Calculated properties

Ca₂CoNi₃ in P6₃/mmc by r2SCAN meta-GGA → volume per atom 15.5 Å^3/atom
C₆H₄O₄S₂ in P1 by r2SCAN+D4 → volume per atom 12.1 Å^3/atom
RbYbSe2 in R-3m by r2SCAN+rVV10 → volume per atom 29.7 Å^3/atom
Cs₃AuO in Pm3̄m by r2SCANh → volume per atom 38.7 Å^3/atom [expt.: Cs3AuO (P63/mmc): volume 37.49 Å³/atom (diffraction)]
BaAu₂O₂ in I4₁/amd by r2SCAN+rVV10 → volume per atom 18.7 Å^3/atom
LiRh in P-6m2 by r2SCAN+rVV10 → volume per atom 13.0 Å^3/atom
TaSCl₃ in P2/c by r2SCAN+rVV10 → volume per atom 24.2 Å^3/atom
chalcopyrite AgAlSe₂ by HSE06 hybrid DFT → volume per atom 24.8 Å^3/atom [expt.: volume 23.83 Å³/atom (diffraction)]